Computed values

Compound  Space group  Case  Method  Remark  Result  measured
Ag3In3Sn2  Pmm2  at a pressure of 2 GPa  TPSS  -  density of states within about 0.2 eV of the Fermi level 0.359 states/eV per atom  -
VAl3  I4/mmm  on the lattice of TiAl3  DFT (PBE)  -  density of states within about 0.2 eV of the Fermi level 0.236 states/eV per atom; mean Fermi velocity 2.042 10⁵ m/s  -
HfZrSi2  P2_1/m  -0.5% biaxial strain parallel to (001)  DFT (LDA)  -  density of states within about 0.2 eV of the Fermi level 0.247 states/eV per atom  -
Ca3Zr3Sn2C2  P-4m2  -  PW91  -  density of states within about 0.2 eV of the Fermi level 0.511 states/eV per atom  -
Si3CGe2  Imm2  -  DFT (PBE)  -  density of states within about 0.2 eV of the Fermi level 0.082 states/eV per atom  -
MgZrBi2  R-3m  +0.5% uniaxial deformation along [0001]  DFT (PBEsol)  -  density of states within about 0.2 eV of the Fermi level 0.446 states/eV per atom; mean Fermi velocity 4.862 10⁵ m/s; energy relative to the unstrained cell 0.154 meV/atom; uniaxial stress, positive in tension 0.214 GPa  -
LaCo5  P6/mmm  in the LaPt5 lattice  AM05  doubtful  density of states within about 0.2 eV of the Fermi level 2.101 states/eV per atom  -
palladium ditelluride  P-3m1  at a pressure of 6 GPa  DFT (PBE)  -  density of states within about 0.2 eV of the Fermi level 0.478 states/eV per atom; mean Fermi velocity 7.177 10⁵ m/s; Drude plasma energy (mean over directions) 6.186 eV; Drude plasma energy (in the basal plane) 6.301 eV; Drude plasma energy (along c) 5.949 eV; resistivity times mean free path, ρλ (mean over directions) 11.84 10⁻¹⁶ Ω m²  PdTe2 (P-3m1) at ambient pressure: plasma energy 4.5 eV (in the basal plane, 10 K, infrared reflectivity); PdTe2 (P-3m1): plasma energy 4.5 eV (roughly, in the basal plane, at a low temperature, from the optical conductivity's spectral weight, on a single crystal)
TlYCdN2  Pmm2  -  TPSS  -  density of states within about 0.2 eV of the Fermi level 0.043 states/eV per atom  -
body-centered tetragonal tin  I4/mmm  -2.4% uniaxial deformation along [100]  DFT (PBEsol)  -  density of states within about 0.2 eV of the Fermi level 0.537 states/eV per atom; mean Fermi velocity 15.16 10⁵ m/s; uniaxial stress, positive in tension -0.719 GPa  -
PtSSe  C2/m  +4.5% biaxial strain parallel to (010)  r²SCAN+rVV10  doubtful: the result may owe much to the strain of another method's geometry  density of states within about 0.2 eV of the Fermi level 0.083 states/eV per atom  -
HfTaC2  R-3m  -  rSCAN  -  density of states within about 0.2 eV of the Fermi level 0.262 states/eV per atom; mean Fermi velocity 7.921 10⁵ m/s  -